| compound | space group | system | theory | remark | result | experiment |
|---|---|---|---|---|---|---|
| hexagonal Ti4InO2S | No. 187 | - | r²SCAN+rVV10 | doubtful: the average over energy may be far from the value at the Fermi level itself, and can even change the other way | D(E) averaged from about 0.2 eV below to about 0.2 eV above E_F 0.640 states/eV per atom | - |
| cubic SrAg5 | No. 216 | - | r²SCAN+D3(BJ)+SOC | - | D(E) averaged from about 0.2 eV below to about 0.2 eV above E_F 0.476 states/eV per atom | - |
| tetragonal Ta2Nb2GeSi | No. 99 | - | r²SCAN | - | atomic volume 16.7 Å³/atom | - |
| Ga4SnSb2Te | I-42m | - | HSE06 | - | atomic volume 29.5 Å³/atom | - |
| rhombohedral RbIn2BiI6 | No. 146 | - | HISS | - | elastic Debye temperature θ_D 58.59 K | - |
| hexagonal Ti3IrCuIn3 | No. 174 | - | PBEsol | - | formation energy from the elements -0.36 eV per atom | - |
| tetragonal V4GaGe | No. 123 | - | SCAN | - | D(E) averaged from about 0.2 eV below to about 0.2 eV above E_F 0.700 states/eV per atom | - |
| KAuSe2O8 | P-1 | - | PBEsol | doubtful | harmonic average of the effective mass of holes over crystal directions 4.262 m₀ | - |
| monoclinic K2LiScI3Br3 | No. 8 | - | r²SCAN | - | formation energy from the elements -1.85 eV per atom | - |
| orthorhombic TiMo2RuN2 | No. 44 | - | HSE06 | - | formation energy from the elements -0.50 eV per atom | - |
| tetragonal BaGaAlSe4 | No. 125 | - | PBEsol | - | K_0 30 GPa | - |
| trigonal silicon carbide (SiC) | No. 156 | +1.5% (11-20) biaxial strain | r²SCAN+D3(BJ)-ATM | - | strain energy per atom 8.296 meV atom⁻¹; average of the two in-plane principal stresses (tension taken as positive) 8.443 GPa | - |
| monoclinic VNi | No. 11 | ε_[010] = +0.8%, uniaxial | r²SCAN+rVV10 | - | atomic volume 11.6 Å³/atom | - |
| hexagonal ZrAuZn4 | No. 191 | - | SevenNet-0 (machine-learned potential) | - | atomic volume 16.5 Å³/atom | - |
| trigonal silver phosphate (Ag3PO4) | No. 164 | ε_[11-20] = +0.5%, uniaxial | r²SCAN+D4 | - | atomic volume 13.6 Å³/atom | unstrained Ag3PO4 (P-43n): volume 13.68 Å³/atom (diffraction) |
| monoclinic strontium gallate (SrGa2O4) | No. 4 | - | HSE06 | - | transverse elastic wave velocity in the polycrystal 2.876 km/s; elastic Debye temperature θ_D 388.9 K | - |
| rhombohedral K3AuS2 | No. 167 | - | PET-OMAD-S (machine-learned potential) | - | elastic tensor component C44 10.12 GPa; frequency of the highest optical mode at Γ in the computed cell 344.7 cm-1; Poisson's ratio (Hill) 0.303; aggregate compressional wave velocity V_P 3.153 km/s; transverse elastic wave velocity in the polycrystal 1.675 km/s; elastic Debye temperature θ_D 177.7 K | - |
| orthorhombic InGaMgO4 | No. 74 | - | r²SCAN+D4 | without LO-TO splitting | highest Γ-point phonon frequency 653 cm-1 | - |
| orthorhombic Ga3AlN3Sb | No. 38 | - | PBEsol | - | elastic Debye temperature θ_D 414.4 K | - |
| MgLa2GeO6 | R-3 | at 15 GPa | r²SCAN | - | calculated electronic band gap 4.86 eV | - |
| tetragonal NaBHfO4 | No. 82 | - | HISS | - | K_0 59 GPa | - |
| Nb2GaC | R3m | - | RPA@r²SCAN | - | formation energy from the elements -0.61 eV per atom | - |
| rhombohedral MgAcSnBr | No. 166 | - | vdW-DF2 | - | wavenumber of the lowest-lying optical phonon at the Brillouin zone centre (negative if imaginary) 27.70 cm-1 | - |
| cubic MgZrAuZn | No. 216 | - | PBEsol | - | formation energy from the elements -0.45 eV per atom | - |
| trigonal ordered Sc0.5Ga0.5N | No. 156 | ε_[1-100] = -4.5%, uniaxial | r²SCAN | without LO-TO splitting | highest Γ-point phonon frequency 648 cm-1 | - |
| triclinic BaPbBr4 | No. 2 | - | r²SCAN+rVV10 | - | ρ_calc 4.825 g cm⁻³; average nearest-neighbor distance 3.064 angstrom; average distance from Ba to its 6 nearest neighbors 3.207 angstrom | - |
| Na2AgRhCl6 | R3 | - | mBEEF | - | calculated electronic band gap 2.43 eV | - |
| rhombohedral NaCa2CsCl6 | No. 146 | - | r²SCAN | - | ρ_calc 2.515 g cm⁻³; average nearest-neighbor distance 2.803 angstrom; lattice parameter along the a axis 7.362 angstrom; unit-cell edge length c 18.93 angstrom; average of the 6 shortest interatomic distances from the Ca site 2.733 angstrom | - |
| monoclinic Ag2ScGaSe2Te2 | No. 5 | - | PET-MAD-S 1.6 (machine-learned potential) | - | atomic volume 29.1 Å³/atom | - |
| orthorhombic Ba2CdO3 | No. 71 | - | HSE06 | - | ρ_calc 6.619 g cm⁻³; average nearest-neighbor distance 2.502 angstrom; lattice parameter along the a axis 3.656 angstrom; b 5.361 angstrom; unit-cell edge length c 11.14 angstrom; average of the 6 shortest interatomic distances from the Ba site 2.698 angstrom | - |
| Hf5Cr | Cmmm | on the lattice of Ti5Cr | HSE06 | - | calculated electronic band gap 0.00 eV | - |
| VWCuPt | Pmmm | - | BEEF-vdW | - | D(E) averaged from about 0.2 eV below to about 0.2 eV above E_F 1.051 states/eV per atom; average Fermi velocity 3.310 10⁵ m/s | - |